First-principles data

## VWSeTe₃ in P3m1, on the lattice of WMoSeTe3
DFT (PBE) results
largest spin moment on one atom: 1.129 μB

## Sb₂Se₂Te in R3m
PBE+D3(BJ) results
volume: 27.9 Å³ per atom
measured: volume 28.79 Å³/atom (diffraction)

## CoPtB₂ in Pmn2₁, on the lattice of FeCoB2
DFT (PBEsol) results
density of states within about 0.2 eV of the Fermi level: 0.536 states/eV per atom

## Pt₂TaS₄Se₂ in P3̄m1
PBE+D3(BJ) results
density of states within about 0.2 eV of the Fermi level: 0.330 states/eV per atom

## Al₂Ga₂InAs₅ in I4̄m2, +3% biaxial strain in the (001) plane
SevenNet-l3i5 (machine-learned potential) results
volume: 25.6 Å³ per atom

## ZnCdPb₆Se₈ in P2/m
GFN1-xTB (tight binding) results
volume: 25.4 Å³ per atom

## Sc₃GaCdZnO₈ in R3m
DFT (PBEsol) results
formation energy: -2.62 eV per atom

## ZnGeO₃ (zinc metagermanate) in C2/c, +3.6% uniaxial strain along [001], other dimensions held
DFT (PBE) results
mean electron effective mass: 0.28 electron masses

## NiCl₂ (nickelous chloride), two-dimensional (2D) nanosheet
DFT (PBEsol) results
ionization potential: 6.29 eV

## AlGaO₃ in Cm, +1.5% biaxial strain in the (001) plane
DFT (PBEsol) results
remark: doubtful
hole mass (harmonic mean over directions): 4.870 m_e

## alpha-MoSi2 in I4/mmm
PBE+D2 results
volume: 13.3 Å³ per atom
measured: volume 13.42 Å³/atom (diffraction)

## In₄Br₇ in R3̄m
r2SCAN meta-GGA results
formation energy: -1.01 eV per atom

## Sn₃La₅ in P6₃/mcm
PBE+D3(BJ) results
volume: 33.8 Å³ per atom

## NaFeO₂ (sodium ferrite) in R3̄m, spins alternating (10-11) planes
WC results
largest spin moment on one atom: 1.036 μB
measured: NaFeO2 (β, Pna21): ordered moment 4.2 μB (for Fe, 290 K)

## K₃TeF in Pm3̄m, +1.2% biaxial strain in the (001) plane
PBE+D3(BJ) results
volume: 29.2 Å³ per atom

## Sb₂Te₃ (diantimony tritelluride) in R3̄m
PBE+D3(BJ) results
remark: without LO-TO splitting
highest zone-center phonon frequency: 168 cm⁻¹
measured: highest zone-centre phonon 165 cm⁻¹ (rhombohedral, Raman spectroscopy)